Relaxed structures from a DFT study of Fe on Zr's site in PbZrO3 (Pbam)

They can include metastable forms and reference structures, such as a clean host or a free molecule. Learned potentials proposed many of the starting structures, and made any amorphous part.

A periodic cell (FeO48Pb16Zr15, charge +4, atomic moments summing to 2 μB), relaxed in r2SCAN with forces of up to 0.13 eV/Å left:
80
Lattice="-5.9157 0 8.2202 5.9157 0 8.2202 0 11.8259 0" pbc="T T T"
O 0.329 2.999 1.784
O -0.11 8.928 1.794
Fe 1.372 4.46 1.983
O 0.028 5.624 2.161
O 0.015 0.099 2.425
Pb 1.074 1.521 3.939
Pb -1.705 4.462 3.931
O 1.54 3.941 3.959
O -1.326 1.92 4.083
Pb 1.677 7.444 4.143
O -1.58 7.608 4.113
O 1.32 9.956 4.114
Pb -1.165 10.288 4.253
O 3.285 5.502 5.527
O 0.17 0.162 5.728
O -2.795 5.754 6.028
O 0.288 6.115 6.032
O -2.785 11.689 5.995
O 3.139 11.7 5.994
Zr -1.545 1.516 6.153
Zr 4.399 1.54 6.196
Zr 1.45 4.395 6.203
Zr -1.376 7.32 6.193
Zr -4.363 10.402 6.169
Zr 1.591 10.372 6.157
O -3.211 8.637 6.326
O 2.657 8.571 6.327
O -0.302 9.136 6.322
O 0.037 2.974 6.434
O -2.95 2.946 6.533
O 2.927 2.9 6.561
Pb 1.249 1.539 8.14
O -1.259 1.13 8.227
O 4.708 1.193 8.247
Pb -4.665 1.655 8.217
Pb -1.77 4.433 8.174
O 1.673 4.822 8.218
O 4.112 7.006 8.173
Pb -4.204 7.391 8.217
Pb 1.705 7.434 8.21
Pb -1.228 10.275 8.188
Pb 4.746 10.283 8.222
O 1.159 10.645 8.213
O -4.703 10.674 8.224
Pb 4.263 4.387 8.261
O -1.701 7.054 8.268
O -4.245 4.754 8.445
O 0.24 2.747 10.041
O 2.895 8.82 10.04
O 3.152 3.148 10.103
O -2.794 3.227 10.129
O -3.086 8.757 10.072
O -0.074 8.85 10.068
Zr -1.506 1.45 10.235
Zr 4.405 7.424 10.25
Zr 4.284 1.425 10.259
Zr 1.387 4.449 10.287
Zr -1.459 7.439 10.318
Zr 1.497 10.324 10.297
Zr -4.367 10.361 10.291
O 2.818 0.101 10.435
O -3.04 0.129 10.602
O 2.893 5.934 10.557
O -0.096 -0.001 10.738
O -0.426 5.532 10.727
O -3.21 5.801 10.668
Pb -2.042 4.39 11.931
Pb 1.236 1.474 12.228
O -1.691 7.707 12.335
O 1.379 9.966 12.338
O -1.37 2.308 12.351
O 1.62 4.111 12.357
Pb 1.78 7.483 12.52
Pb -1.233 10.373 12.473
O 0.067 0.105 13.954
Zr 1.441 4.438 14.332
O 0.23 6.099 14.34
Zr -1.389 7.339 14.342
O -0.251 9.042 14.569
O 0.073 2.961 14.779

A periodic cell (FeO48Pb16Zr15, charge +3, atomic moments summing to 2.9 μB), relaxed in r2SCAN with forces of up to 0.15 eV/Å left:
80
Lattice="-5.9157 0 8.2202 5.9157 0 8.2202 0 11.8259 0" pbc="T T T"
O 0.312 3.084 1.767
O -0.094 8.904 1.755
Fe 1.381 4.497 1.99
Zr -1.452 7.374 2.022
O 0.052 5.712 2.121
O 0.009 0.063 2.361
O 1.545 4.116 3.905
Pb -1.704 4.396 3.908
Pb 1.171 1.48 4.03
O -1.339 1.881 4.081
O -1.559 7.609 4.093
O 1.318 9.997 4.098
Pb 1.704 7.411 4.154
Pb -1.15 10.268 4.261
O 3.29 5.544 5.502
O 0.079 0.061 5.823
O -2.802 5.774 5.981
O 0.292 6.106 6.021
O -2.847 11.718 5.969
O 3.086 11.747 5.962
Zr -1.539 1.478 6.136
Zr 4.409 1.534 6.178
Zr 1.455 4.393 6.154
Zr -1.362 7.307 6.182
Zr -4.367 10.376 6.157
Zr 1.581 10.37 6.161
O -3.195 8.645 6.304
O 2.66 8.563 6.308
O -0.275 9.096 6.312
O 0.083 2.932 6.354
O 2.965 2.943 6.497
O -2.917 2.96 6.525
Pb 1.242 1.536 8.123
O -1.239 1.183 8.228
O 4.702 1.259 8.233
Pb -4.669 1.668 8.231
Pb -1.78 4.405 8.185
O 1.667 4.787 8.194
O -1.682 7.047 8.244
O 4.129 7.015 8.157
Pb -4.178 7.358 8.23
Pb 1.736 7.429 8.223
Pb -1.198 10.269 8.171
Pb 4.753 10.252 8.247
O 1.188 10.634 8.22
O -4.704 10.671 8.198
Pb 4.262 4.329 8.251
O -4.218 4.754 8.405
O 0.272 2.731 10.035
O -3.063 8.761 10.042
O 2.916 8.81 10.028
O -0.077 8.859 10.033
O -2.802 3.239 10.131
O 3.184 3.151 10.109
Zr -1.489 1.442 10.241
Zr 4.316 1.386 10.272
Zr 1.399 4.431 10.276
Zr -1.459 7.429 10.301
Zr 1.526 10.295 10.294
Zr -4.362 10.37 10.268
O 2.832 0.086 10.439
O -2.987 0.079 10.492
O 2.893 5.936 10.528
O -3.159 5.846 10.59
O -0.078 0.006 10.725
O -0.407 5.52 10.739
Pb -2.056 4.404 11.914
Pb 1.256 1.462 12.225
O -1.385 2.315 12.329
O 1.663 4.104 12.348
O -1.66 7.725 12.319
O 1.339 9.956 12.324
Pb 1.819 7.426 12.512
Pb -1.213 10.348 12.459
O 0.039 0.095 13.932
Zr 1.456 4.428 14.335
O 0.236 6.085 14.301
Zr -1.371 7.33 14.336
O -0.257 9.046 14.568
O 0.1 2.942 14.738

A periodic cell (FeO48Pb16Zr15, charge -1, atomic moments summing to 4.8 μB), relaxed in r2SCAN with forces of up to 0.20 eV/Å left:
80
Lattice="-5.9157 0 8.2202 5.9157 0 8.2202 0 11.8259 0" pbc="T T T"
O -0.137 8.931 1.773
O 0.255 2.825 1.929
Fe 1.308 4.533 2.049
Zr -1.435 7.374 2.052
O -0.055 5.847 2.202
O -0.016 11.794 2.402
Pb 1.17 1.692 3.946
Pb -1.775 4.452 4.014
Pb 1.776 7.279 4.025
O -1.312 1.828 4.104
O 1.577 4.139 4.061
O -1.657 7.721 4.111
O 1.335 9.948 4.107
Pb -1.122 10.425 4.157
O -2.959 5.876 5.837
O 2.921 5.921 5.824
O 0.006 11.791 5.812
O 0.003 5.917 6.003
O -2.875 11.769 5.993
Zr 1.422 4.456 6.137
Zr 1.56 10.376 6.136
O 3.038 11.772 6.056
Zr -1.5 1.486 6.158
Zr 4.405 1.484 6.164
Zr -1.419 7.359 6.167
Zr -4.349 10.385 6.177
O 0.197 2.812 6.373
O -2.809 3.031 6.426
O 3.109 3.052 6.374
O -3.184 8.679 6.372
O -0.18 8.982 6.415
O 2.793 8.747 6.454
O -1.138 1.13 8.219
O 4.754 1.229 8.226
Pb 1.249 1.548 8.167
Pb 4.171 4.403 8.194
O 1.775 4.716 8.214
O 4.135 6.996 8.216
O -1.782 7.069 8.213
Pb 1.756 7.468 8.19
Pb -1.171 10.287 8.202
Pb 4.746 10.293 8.194
O -4.69 10.609 8.215
O 1.186 10.685 8.216
Pb -4.639 1.785 8.287
Pb -1.876 4.38 8.326
O -4.244 4.551 8.282
Pb -4.174 7.458 8.266
O -3.136 8.721 10.039
O 2.824 8.753 9.976
O -0.13 8.93 10.002
O 0.269 2.742 10.077
O -2.686 3.045 10.135
O 3.197 3.135 10.084
Zr -1.484 1.395 10.272
Zr 4.39 1.468 10.257
Zr 1.416 4.455 10.27
Zr -1.424 7.381 10.265
Zr -4.375 10.366 10.283
Zr 1.56 10.352 10.279
O 2.94 0.035 10.405
O -0.104 5.808 10.384
O -2.943 11.805 10.422
O -3.049 5.886 10.531
O 2.912 5.924 10.642
O 0.003 11.746 10.674
Pb -1.931 4.37 12.109
Pb 1.172 1.528 12.321
O -1.282 1.792 12.331
O 1.621 4.063 12.328
O -1.656 7.68 12.311
O 1.373 9.947 12.329
Pb 1.81 7.412 12.431
Pb -1.124 10.363 12.401
O 0.013 11.784 14.015
O 0.032 5.936 14.299
Zr 1.424 4.452 14.37
Zr -1.447 7.348 14.366
O 0.196 2.806 14.586
O -0.205 8.993 14.589

A periodic cell (FeO48Pb16Zr15, charge -3, atomic moments summing to 3.2 μB), relaxed in r2SCAN with forces of up to 0.14 eV/Å left:
80
Lattice="-5.9157 0 8.2202 5.9157 0 8.2202 0 11.8259 0" pbc="T T T"
O -0.246 9.1 1.827
O 0.282 2.619 1.912
Fe 0.724 4.502 2.074
Zr -1.477 7.468 2.089
O 0.276 6.374 2.168
O 0.009 11.804 2.498
Pb 1.232 1.657 3.92
Pb -1.533 4.373 3.879
Pb 1.739 7.279 3.922
O -1.28 1.865 4.139
O 1.482 4.157 4.12
O -1.621 7.67 4.131
O 1.319 9.961 4.142
Pb -1.118 10.403 4.191
O 0.017 11.812 5.849
O 2.954 5.915 5.856
O -2.974 5.922 5.975
O 3.092 11.711 6.045
O -2.886 11.79 6.005
O 0.05 5.953 6.069
Zr -1.497 1.502 6.182
Zr 4.382 1.51 6.174
Zr 1.442 4.446 6.201
Zr -1.414 7.334 6.215
O -3.143 8.72 6.235
Zr -4.333 10.368 6.207
Zr 1.568 10.376 6.162
O 2.985 2.936 6.261
O -0.157 8.992 6.422
O 0.115 2.866 6.49
O 2.821 8.757 6.511
O -2.894 2.965 6.553
O -1.144 1.076 8.237
O 4.69 1.148 8.238
Pb 1.225 1.611 8.193
Pb -4.608 1.695 8.234
O 1.784 4.681 8.248
O 4.21 7.006 8.235
O -1.714 7.233 8.249
Pb 1.757 7.404 8.165
Pb -1.169 10.255 8.169
Pb 4.697 10.293 8.151
O -4.683 10.641 8.233
O 1.196 10.696 8.23
O -4.309 4.693 8.255
Pb 4.325 4.491 8.437
Pb -2.004 4.391 8.453
Pb -4.232 7.17 8.472
O 0.229 2.804 10.032
O 2.773 8.733 9.964
O -0.175 9.063 10.026
O -2.701 2.969 10.131
O 3.183 3.056 10.168
O -3.185 8.694 10.189
Zr -1.471 1.367 10.283
Zr 4.393 1.397 10.269
Zr 1.44 4.457 10.312
Zr -1.355 7.398 10.304
Zr -4.389 10.336 10.289
Zr 1.534 10.346 10.29
O 0.076 5.958 10.377
O -2.939 11.785 10.437
O 3.087 5.824 10.537
O -2.865 5.953 10.504
O 3.007 11.759 10.488
O 0.092 0.01 10.692
Pb -2.087 4.335 12.048
O -1.255 1.776 12.338
O 1.52 4.098 12.346
O -1.52 7.736 12.349
O 1.332 9.944 12.339
Pb 1.164 1.49 12.356
Pb -1.122 10.318 12.466
Pb 1.79 7.434 12.599
O 0.063 0.003 14.024
O 0.094 6.004 14.285
Zr 1.44 4.447 14.367
Zr -1.442 7.324 14.369
O -0.219 9.045 14.568
O 0.139 2.835 14.667

A periodic cell (FeO48Pb16Zr15, charge -3, atomic moments summing to 3.2 μB), relaxed in r2SCAN with forces of up to 0.10 eV/Å left:
80
Lattice="-5.9157 0 8.2202 5.9157 0 8.2202 0 11.8259 0" pbc="T T T"
O -0.1 8.852 1.707
O 0.173 2.684 1.881
Fe 1.271 5.168 2.105
O -0.575 5.538 2.062
O -0.115 11.662 2.283
Pb 1.347 1.994 3.702
Pb -1.756 4.476 3.947
Pb 1.684 7.34 3.984
O -1.313 1.727 4.105
O 1.555 4.243 4.098
O -1.479 7.68 4.098
O 1.257 10.001 4.111
Pb -1.183 10.507 4.138
O -2.981 5.939 5.766
O 2.95 5.935 5.788
O -2.97 0.049 5.984
O -0.143 11.643 5.966
O 3.016 11.781 5.989
Zr -1.503 1.538 6.138
O 0.01 5.925 6.08
Zr 1.567 10.389 6.127
Zr 4.373 1.509 6.163
O 3.074 3.051 6.218
Zr 1.423 4.473 6.194
Zr -1.432 7.379 6.191
O -3.013 8.831 6.21
Zr -4.328 10.378 6.182
O 0.187 2.823 6.392
O -2.841 3.033 6.414
O 2.842 8.8 6.494
O -0.05 8.877 6.519
Pb -1.132 10.372 8.047
O -1.137 1.127 8.212
O 4.6 1.2 8.2
Pb 1.238 1.577 8.161
O -4.231 4.667 8.212
O 1.836 4.703 8.236
O 4.153 6.971 8.202
O -1.831 7.092 8.224
Pb 1.699 7.498 8.154
Pb 4.771 10.337 8.235
O -4.647 10.607 8.216
O 1.231 10.743 8.214
Pb -4.561 1.874 8.313
Pb 4.32 4.467 8.326
Pb -1.939 4.456 8.543
Pb -4.31 7.364 8.453
O -0.082 8.941 9.939
O 0.219 2.775 10.018
O 2.833 8.773 9.97
O -2.82 2.88 10.134
O 3.207 3.175 10.149
Zr 4.375 1.463 10.247
O -3.175 8.661 10.174
Zr -1.461 1.393 10.275
Zr 1.398 4.463 10.278
O -0.048 5.873 10.33
Zr -1.385 7.434 10.265
Zr 4.41 7.41 10.286
Zr -4.377 10.381 10.284
Zr 1.536 10.369 10.277
O -2.923 11.762 10.412
O 2.917 0.019 10.457
O -2.781 5.774 10.511
O 2.783 6.005 10.74
O 0.002 11.747 10.662
O -1.249 1.784 12.317
O 1.557 4.057 12.321
Pb -1.91 4.427 12.269
O -1.533 7.686 12.314
O 1.323 9.985 12.322
Pb 1.19 1.51 12.413
Pb -1.119 10.386 12.445
Pb 1.731 7.389 12.468
O -0.002 11.805 14.018
O 0.025 5.951 14.242
Zr 1.444 4.47 14.372
Zr -1.442 7.384 14.369
O 0.174 2.828 14.603
O -0.182 9.022 14.577

A periodic cell (FeO48Pb16Zr15, charge -3, atomic moments summing to 4.5 μB), relaxed in r2SCAN with forces of up to 0.19 eV/Å left:
80
Lattice="-5.9157 0 8.2202 5.9157 0 8.2202 0 11.8259 0" pbc="T T T"
O -0.241 9.084 1.805
O 0.224 2.698 1.904
Fe 1.295 4.5 2.091
Zr -1.464 7.439 2.085
O 0.299 6.36 2.162
O -0.01 11.803 2.484
Pb -1.37 4.392 3.627
Pb 1.21 1.639 3.902
Pb 1.699 7.27 3.939
O -1.28 1.858 4.134
O 1.488 4.174 4.098
O -1.575 7.691 4.13
O 1.303 9.968 4.138
Pb -1.133 10.402 4.2
O 2.991 5.877 5.819
O -2.975 5.91 5.899
O 0.007 11.817 5.865
O 3.083 11.706 6.039
O -2.907 11.812 5.982
O 0.081 5.972 6.114
Zr -1.507 1.516 6.167
Zr 4.381 1.497 6.183
O 2.982 2.928 6.21
Zr 1.452 4.451 6.207
Zr -1.425 7.325 6.211
Zr -4.335 10.352 6.206
Zr 1.557 10.363 6.159
O -3.107 8.748 6.251
O 0.117 2.88 6.509
O 2.823 8.757 6.524
O -0.165 8.985 6.452
O -2.896 2.978 6.572
O -1.174 1.093 8.233
O 4.675 1.144 8.239
Pb 1.195 1.597 8.202
O 4.18 6.988 8.24
O -1.783 7.146 8.249
Pb 1.745 7.428 8.212
Pb -1.176 10.27 8.181
Pb 4.672 10.282 8.169
O -4.683 10.649 8.23
O 1.186 10.701 8.228
Pb -4.649 1.674 8.27
O -4.271 4.729 8.293
O 1.865 4.684 8.252
Pb -1.909 4.375 8.421
Pb 4.338 4.488 8.434
Pb -4.284 7.2 8.413
O 2.821 8.79 9.934
O 0.169 2.829 9.992
O -0.153 8.999 9.994
O -2.758 2.995 10.156
O 3.13 3.049 10.21
O -3.186 8.692 10.182
Zr -1.5 1.388 10.287
Zr 4.384 1.405 10.272
Zr 1.426 4.457 10.326
O -0.024 5.884 10.343
Zr -1.405 7.387 10.298
Zr -4.404 10.339 10.287
Zr 1.529 10.342 10.298
O -2.971 11.808 10.444
O 2.979 11.775 10.491
O -2.908 5.918 10.603
O 2.897 5.976 10.649
O 0.05 11.824 10.665
Pb -1.95 4.375 12.179
O -1.258 1.79 12.336
O -1.49 7.723 12.348
O 1.322 9.96 12.336
Pb 1.163 1.465 12.377
O 1.403 4.096 12.358
Pb 1.8 7.34 12.53
Pb -1.121 10.309 12.469
O 0.046 -0.001 14.006
O 0.096 5.995 14.333
Zr 1.465 4.431 14.372
Zr -1.446 7.322 14.367
O -0.222 9.04 14.585
O 0.16 2.812 14.672

A periodic cell (FeO48Pb16Zr15, charge -4, atomic moments summing to 3.8 μB), relaxed in r2SCAN with forces of up to 0.11 eV/Å left:
80
Lattice="-5.9157 0 8.2202 5.9157 0 8.2202 0 11.8259 0" pbc="T T T"
O 0.214 2.689 1.847
O -0.305 9.137 1.808
Fe 0.881 4.639 2.072
O 0.45 6.585 2.104
Zr -1.461 7.387 2.057
O 0.001 11.823 2.437
Pb -1.5 4.417 3.742
Pb 1.23 1.73 3.855
Pb 1.729 7.347 3.931
O -1.267 1.834 4.101
O 1.43 4.173 4.081
O -1.562 7.656 4.095
O 1.284 9.956 4.105
Pb -1.145 10.387 4.102
O 2.96 5.878 5.803
O -3.019 5.941 5.887
O -0.02 11.783 5.851
O -2.948 0.008 5.97
O 3.072 11.698 5.993
Zr -1.515 1.509 6.139
O 2.912 2.882 6.124
O 0.04 5.949 6.063
Zr 1.547 10.369 6.135
Zr 4.35 1.505 6.158
Zr 1.437 4.451 6.201
Zr -1.43 7.333 6.173
O -3.071 8.785 6.225
Zr -4.341 10.344 6.16
O -0.139 8.956 6.424
O 0.1 2.858 6.481
O 2.812 8.746 6.482
O -2.917 2.964 6.554
Pb -1.171 10.257 8.125
Pb 4.653 10.265 8.141
O -1.174 1.066 8.201
O 4.655 1.131 8.206
Pb 1.185 1.602 8.161
Pb -4.625 1.669 8.226
O -4.35 4.737 8.225
O 1.759 4.681 8.233
O 4.197 6.995 8.213
O -1.768 7.184 8.214
Pb 1.744 7.412 8.187
O -4.689 10.618 8.197
O 1.2 10.693 8.2
Pb -4.263 7.257 8.348
Pb -2.02 4.399 8.48
Pb 4.521 4.478 8.539
O 2.816 8.761 9.919
O 0.164 2.806 9.962
O -0.151 9.001 9.964
O -2.768 2.94 10.118
Zr 4.369 1.408 10.241
O 3.15 3.087 10.207
O -3.195 8.696 10.154
Zr -4.419 10.343 10.246
Zr -1.489 1.363 10.256
Zr 1.392 4.448 10.277
O -0.017 5.914 10.335
Zr -1.408 7.388 10.267
Zr 1.531 10.331 10.263
O -2.955 11.77 10.401
O -2.867 5.889 10.511
O 3.003 11.751 10.453
O 0.058 11.806 10.637
O 2.822 6.008 10.654
Pb -2.069 4.346 12.088
O -1.263 1.747 12.307
O 1.363 4.091 12.321
O -1.528 7.72 12.318
O 1.318 9.954 12.302
Pb 1.139 1.488 12.398
Pb -1.132 10.331 12.444
Pb 1.752 7.322 12.47
O 0.022 11.798 13.982
Zr 1.444 4.427 14.33
O 0.071 5.976 14.251
Zr -1.453 7.301 14.343
O 0.185 2.747 14.59
O -0.215 9.012 14.557

A periodic cell (FeO48Pb16Zr15, charge -4, atomic moments summing to 3.8 μB), relaxed in r2SCAN with forces of up to 0.14 eV/Å left:
80
Lattice="-5.9157 0 8.2202 5.9157 0 8.2202 0 11.8259 0" pbc="T T T"
Fe 1.241 4.159 1.79
O -0.053 8.83 1.886
Zr -1.448 7.327 2.08
O -0.171 5.777 2.234
O -0.196 11.66 2.293
O 0.027 2.668 2.686
Pb 1.507 6.803 3.903
Pb -1.313 4.12 3.987
O 1.626 4.41 4.026
O -1.672 7.706 4.097
O 1.298 10.047 4.118
O -1.989 1.629 4.159
Pb 1.409 1.566 4.266
Pb -1.136 10.319 4.261
O 0.045 0.082 5.715
O -2.912 5.876 5.828
O -0.008 2.903 5.884
O 0.056 5.938 5.949
O 2.937 5.907 5.891
O 3.045 11.71 6.034
O 2.896 2.85 6.088
Zr -1.404 7.316 6.148
Zr -1.549 1.429 6.192
Zr 4.428 1.454 6.163
Zr 1.495 4.385 6.2
Zr 1.56 10.31 6.161
Zr -4.375 10.366 6.243
O -2.763 11.576 6.163
O -3.244 8.598 6.277
O -0.251 9.057 6.319
O 2.831 8.777 6.413
O -2.95 2.925 6.587
O -1.067 1.208 8.211
O 4.513 1.458 8.25
O 1.357 4.377 8.199
O -4.044 4.918 8.18
O -1.709 7.102 8.183
O 4.338 7.321 8.207
O -4.669 10.386 8.245
O 1.167 10.729 8.177
Pb 1.378 1.442 8.34
Pb -4.643 1.891 8.289
Pb -1.773 4.457 8.324
Pb -4.137 7.323 8.32
Pb 4.713 10.01 8.263
Pb -1.214 10.26 8.322
Pb 4.746 4.154 8.404
Pb 1.798 7.418 8.376
O 0.093 8.754 9.84
O 2.919 8.916 9.924
O -2.664 3.078 10.066
O 3.287 3.235 10.108
O -2.903 8.877 10.075
O 0.382 2.554 10.241
O -3.11 0.087 10.349
O 2.616 0.234 10.261
Zr -1.507 1.345 10.28
Zr 4.381 1.361 10.343
Zr 1.502 4.421 10.253
O 2.724 6.111 10.306
Zr -1.377 7.357 10.322
Zr -4.368 10.303 10.308
Zr 1.487 10.33 10.299
O -0.14 5.687 10.356
O -2.945 6.011 10.488
O -0.257 11.496 10.486
Pb -1.956 4.323 12.007
Pb 1.33 1.626 12.286
O -1.399 1.657 12.295
O 1.623 4.041 12.317
O -1.374 7.692 12.321
O 1.37 10.011 12.322
Pb 1.724 7.451 12.578
Pb -1.223 10.31 12.588
O -0.007 11.77 14.124
Zr 1.506 4.469 14.332
O 0.133 5.999 14.278
Zr -1.466 7.289 14.358
O 0.098 2.881 14.491
O -0.223 9.015 14.489

A periodic cell (FeO96Pb32Zr31, charge -2, atomic moments summing to 3.9 μB), relaxed in r2SCAN:
160
Lattice="0 11.8259 -8.2202 0 -11.8259 -8.2202 -11.8314 0 -8.2202" pbc="T T T"
O -8.892 0.007 -22.462
Pb -10.675 1.65 -20.707
O -10.53 -1.832 -20.555
O -10.225 4.113 -20.505
O -5.911 -0.007 -18.872
O -11.827 -5.908 -18.658
O -8.851 -0.026 -18.604
Zr -10.407 -7.382 -18.504
Zr -10.289 -1.479 -18.485
Zr -7.463 1.463 -18.497
Zr -10.407 4.444 -18.491
O -9.064 -3.1 -18.362
O -11.64 -9.002 -18.252
O -6.113 -2.812 -18.258
O -11.659 2.829 -18.22
O -5.718 2.809 -18.245
O -8.708 3.063 -18.207
O -10.048 -7.037 -16.49
Pb -7.141 -1.54 -16.452
Pb -10.066 7.449 -16.466
Pb -10.609 -10.212 -16.375
Pb -7.756 -7.447 -16.358
O -7.696 -4.748 -16.443
O -10.654 -1.129 -16.433
O -4.744 -1.135 -16.441
O -7.075 1.123 -16.436
O -1.175 1.173 -16.436
Pb -10.607 1.529 -16.449
Pb -4.697 1.525 -16.442
Pb -7.666 4.391 -16.449
O -10.04 4.789 -16.42
O -7.688 7.039 -16.433
Pb -10.165 -4.622 -16.244
O -8.625 -8.754 -14.573
O -9.067 -3.1 -14.568
O -3.152 -3.098 -14.635
O -6.106 -2.808 -14.65
O -11.634 2.818 -14.632
O -5.715 2.817 -14.629
O -8.678 3.086 -14.643
O -2.757 3.106 -14.634
O -9.059 8.739 -14.633
O -11.607 -9.069 -14.541
Fe -10.453 -7.427 -14.413
Zr -4.495 -7.386 -14.386
Zr -7.332 -4.442 -14.375
Zr -10.294 -1.489 -14.377
Zr -4.381 -1.466 -14.382
Zr -7.452 1.462 -14.382
Zr -1.54 1.474 -14.387
Zr -4.482 4.443 -14.383
Zr -10.407 4.451 -14.377
Zr -7.335 7.376 -14.387
Zr -10.303 10.362 -14.386
O -5.91 -5.918 -14.268
O -11.733 -5.73 -14.269
O -8.883 0.003 -14.23
O -2.978 0.013 -14.235
O -5.89 5.923 -14.235
O -8.897 -5.883 -14.095
O -2.964 -5.913 -14.005
O -11.827 0.019 -13.99
O -5.921 -0.009 -13.997
O -0.037 -0.031 -14.03
O -8.858 5.904 -13.997
O -2.928 5.902 -14.003
Pb -7.873 -7.47 -12.532
Pb -10.178 -4.665 -12.501
Pb -4.769 -10.35 -12.33
O -7.248 -10.01 -12.323
O -4.276 -7.745 -12.326
Pb -1.804 -7.374 -12.329
Pb -4.124 -4.454 -12.323
O -7.461 -4.098 -12.336
O -1.632 -4.078 -12.339
O -4.598 -1.851 -12.333
O -10.537 -1.837 -12.324
Pb -7.083 -1.494 -12.327
Pb -1.13 -1.427 -12.299
Pb -10.662 1.457 -12.321
Pb -4.76 1.468 -12.313
O -7.241 1.832 -12.333
O -1.332 1.841 -12.327
O -10.183 4.057 -12.34
O -4.266 4.078 -12.334
Pb -7.712 4.464 -12.324
Pb -1.763 4.456 -12.323
Pb -10.011 7.425 -12.287
Pb -4.127 7.373 -12.322
O -7.515 7.751 -12.339
O -4.593 9.972 -12.327
Pb -7.078 10.329 -12.294
O -2.956 -5.913 -10.664
O -5.928 -0.015 -10.668
O -8.858 5.903 -10.694
O -2.958 5.911 -10.663
O -8.913 -5.878 -10.613
O -0.027 -0.021 -10.626
O -8.877 0.002 -10.455
O -5.882 -5.884 -10.368
O -2.983 0.021 -10.427
O -5.904 5.926 -10.448
O -0.032 5.895 -10.422
Zr -1.529 -10.351 -10.273
Zr -4.501 -7.377 -10.274
Zr -7.369 -4.475 -10.316
Zr -1.418 -4.442 -10.285
Zr -10.292 -1.476 -10.286
Zr -4.389 -1.47 -10.278
Zr -7.46 1.468 -10.279
Zr -1.514 1.46 -10.278
Zr -4.5 4.449 -10.281
Zr -7.367 7.381 -10.254
Zr -1.425 7.387 -10.269
Zr -4.376 10.363 -10.276
O -5.701 2.793 -10.068
O -2.75 -8.709 -10.022
O -3.157 -3.1 -10.048
O -9 -3.024 -9.951
O -6.108 -2.824 -10.015
O -0.202 -2.817 -10.042
O -8.683 3.086 -10.041
O -2.754 3.103 -10.037
O -3.156 8.725 -10.023
O -0.176 8.995 -9.996
Pb -7.155 -1.581 -8.255
Pb -1.709 -7.43 -8.2
O -4.11 -7.047 -8.217
O -1.779 -4.776 -8.234
Pb -4.188 -4.391 -8.24
Pb -1.205 -1.519 -8.236
O -10.653 -1.111 -8.222
O -4.73 -1.122 -8.225
O -7.081 1.144 -8.228
O -1.189 1.138 -8.21
Pb -4.689 1.528 -8.239
Pb -1.732 4.376 -8.237
O -4.133 4.762 -8.225
O -1.797 7.036 -8.218
Pb -4.18 7.433 -8.209
Pb -1.182 10.315 -8.208
O -3.168 -3.096 -6.421
O -6.102 -2.822 -6.432
O -0.221 -2.766 -6.401
O -5.69 2.785 -6.382
O -2.753 3.108 -6.408
O -0.176 8.984 -6.445
Zr -1.422 -4.444 -6.164
Zr -4.383 -1.471 -6.172
Zr -7.433 1.424 -6.173
Zr -1.533 1.472 -6.158
Zr -1.418 7.38 -6.163
O -2.959 0.004 -6.011
O -0.011 5.902 -6.013
O -5.907 -0.016 -5.763
O -1.624 -4.073 -4.098
Pb -1.146 -1.458 -4.134
O -1.333 1.851 -4.105
O -0.017 -0.002 -2.437
O -2.969 0.017 -2.194
